AgAuTe [Cmcm] by r2SCAN+D4 -> volume per atom 26.0 Å^3/atom
Ir2Pt7B [R3m] by r2SCANh -> volume per atom 14.2 Å^3/atom
CsSrH3 [Pm-3m] by r2SCAN+rVV10 -> volume per atom 22.5 Å^3/atom
Cu3NbSe2S2 [P-42m] by r2SCAN+rVV10 -> volume per atom 21.1 Å^3/atom
D022 VNi3 [I4/mmm] by r²SCAN -> volume per atom 10.8 Å^3/atom [experiment: volume = 11.14 Å³/atom (diffraction)]
KGaSnO4 [Pmc2_1] by r²SCAN -> volume per atom 12.0 Å^3/atom
EuHfZr2N4 [R3m] by r²SCAN -> volume per atom 12.9 Å^3/atom
CsRbCl2 [P4/mmm] by r2SCAN+rVV10 -> volume per atom 31.7 Å^3/atom
SrUON2 [Imma] by r²SCAN -> volume per atom 15.2 Å^3/atom
beta-CuI [P-3m1] by optB86b-vdW -> volume per atom 26.4 Å^3/atom [experiment: CuI (F-43m): volume = 29.08 Å³/atom (diffraction)]
BaHg2Tl6 [P-31m] by r²SCAN -> volume per atom 30.4 Å^3/atom
Li2HCl3 [R-3m] by vdW-DF-cx -> volume per atom 17.3 Å^3/atom